Calculated properties

compound; symmetry; case; method; remark; result; experimental value
tetragonal Fe3Ni3Pt2; P4mm, no. 99; -; DFT-LDA; -; E_f -0.10 eV per atom; -
tetragonal ZrSiO4 (zirconium orthosilicate); I4_1/amd, no. 141; -1.5% uniaxial strain along [110]; GGA-PBEsol; -; "mean clamped-ion dielectric constant 4.225; static refractive index n(0) averaged over directions 2.056"; unstrained ZrSiO4 (zircon, I41/amd): electronic permittivity 3.84 (at optical frequencies, approximate), refractive index 1.92 (at 589 nm, 298 K)
orthorhombic B2NP; Amm2, no. 38; -; GFN1-xTB (tight binding); doubtful; hole eff. mass (directional harmonic avg.) 0.547 m₀; -
Cu3Au-type Ir3Ta; -; +2.25% biaxial strain in the (001) plane; vdW-DF-C09; -; wavenumber of the lowest-lying optical phonon at the Brillouin zone centre (negative if imaginary) 111.0 1/cm; -
rhombohedral KPt2S3; R-3m, no. 166; -; rSCAN; doubtful: it includes the strain energy of another functional's geometry; E_f -0.80 eV per atom; -
cubic potassium hexabromostannate; Fm-3m, no. 225; -; GGA-PBE; -; calculated min. direct gap 0.958 eV; -
tetragonal Co5NbTa2Ti2; P4/mmm, no. 123; +3% biaxial strain in the (110) plane; GGA-PBE; -; "density of states within about 0.2 eV of the Fermi energy 1.164 states/eV per atom; average in-plane stress (tensile positive) 4.225 GPa"; -
hexagonal Cl3N3Ni2Sc2; P-6m2, no. 187; -; revPBE; doubtful; "density of states within about 0.2 eV of the Fermi energy 0.317 states/eV per atom; electron spin polarization in an energy window around EF -0.49 %"; -
vacancy-ordered double perovskite cesium hexachlorotellurate; -; -; GLLB-SC; -; electron effective mass m* 0.80 m₀; -
Pb3Fe2Ge4O14; P321; -; PBE+U; -; magnetic moment per atom 0.00 Bohr magnetons per atom; -
SiGe2N4; P21/m; -; GGA-PBEsol; -; average volume per atom 11.7 Å³ per atom; -
cubic F6PdRb2; Fm-3m, no. 225; -; SevenNet-0+D3(BJ) (machine-learned potential); -; E_f -2.11 eV per atom; -
monoclinic Ge4SiSn2V; Pm, no. 6; on the lattice of Sn2PbSiGe4; r²SCAN; -; calculated bandgap 0.00 eV; -
tetragonal BiNbO6Pb2; P4/mmm, no. 123; at 4 GPa; r²SCAN; -; "lattice parameter a 4.197 Å; unit-cell edge length c 8.373 Å; crystallographic density Dx 9.147 g/cc; average distance from each atom to its closest neighbor 2.215 Å; shortest center-to-vertex distance in the Pb coordination polyhedron 2.955 Å; maximum first-shell bond length around lead 2.973 Å"; -
Fe4RhCo3; P4/mmm; -; GGA-PBEsol; -; E_f 0.01 eV per atom; -
CsCl-type RhMg; Pm-3m; -; r²SCAN; -; "density of states within about 0.2 eV of the Fermi energy 0.517 states/eV per atom; mean carrier speed at the Fermi energy 7.100 10⁵ m/s"; -
monoclinic In4SSe2Te; Cm, no. 8; -; GGA-PBE; -; hole eff. mass (directional harmonic avg.) 0.348 m₀; -
tetragonal HfNbO6Sr2; P4/mmm, no. 123; -; SevenNet-0 (machine-learned potential); -; wavenumber of the lowest-lying optical phonon at the Brillouin zone centre (negative if imaginary) 43.48 1/cm; -
NbNiSi; F-43m; on the lattice of MoNiSi; GGA-PBEsol; -; "density of states within about 0.2 eV of the Fermi energy 0.851 states/eV per atom; mean carrier speed at the Fermi energy 3.380 10⁵ m/s; largest single-site spin moment (m_max) 0.000 μB"; -
monoclinic AgFeLiTe2; C2/m, no. 12; -; GGA-PBEsol; not the ground state; magnetic moment per atom 0.63 Bohr magnetons per atom; -
hexagonal SiO2 (silicon dioxide); P6_222, no. 180; +1% biaxial strain in the (0001) plane; GLLB-SC; -; electron effective mass m* 0.56 m₀; SiO2 (amorphous): electron mass 0.5 m_e (film, tunnelling effective mass, thermally grown thin oxide, Fowler-Nordheim tunnelling)
Ga2In2Se3Te; -; nanosheet, +1.5% biaxial strain in its plane; WC; doubtful; ionisation energy 5.30 eV; -
MoTe2 (molybdenum ditelluride); -; nanosheet, +0.5% biaxial strain in its plane; HSE; -; electron affinity (EA) 3.75 eV; -
cubic Hf2LaNaO6; Fm-3m, no. 225; -; GGA-PBEsol; -; calculated min. direct gap 2.980 eV; -
rhombohedral SiC (silicon carbide); R-3m, no. 166; -; rev-vdW-DF2; -; average volume per atom 11.4 Å³ per atom; SiC (R3m): volume 10.36 Å³/atom (diffraction)
orthorhombic Ca2CdGe; Fmmm, no. 69; -1% uniaxial strain along [001]; GGA-PBE; -; "density of states within about 0.2 eV of the Fermi energy 0.353 states/eV per atom; strain energy per atom 0.606 meV/atom; applied uniaxial stress (σ > 0 for tension) -0.578 GPa"; -
spinel cobalt rhodite; -; -; GGA-PBEsol; doubtful: the gap is so narrow that the bands may be inverted; electron effective mass m* 0.37 m₀; -
IrCuAl4; P4/mmm; -; SevenNet-l3i5 (machine-learned potential); without LO-TO splitting; top zone-centre optical mode 398 1/cm; -
L10 CoNi; -; -; DFT-LDA; doubtful: it includes the strain energy of another functional's geometry; energy per atom referenced to the R-3m atomic arrangement 0.386 meV/atom; -
zinc-blende ZnS; -; -; HSE; -; calculated min. direct gap 3.314 eV; band gap 3.8 eV (sphalerite, p-type)
Be2LuN2Cl; P-6m2; -; GGA-PBEsol; -; electron effective mass m* 0.88 m₀; -
hexagonal Fe3Sn; -; no spin; AM05; doubtful: it includes the strain energy of another functional's geometry; energy relative to the ferromagnetically initialized state 374.1 meV per Fe atom; -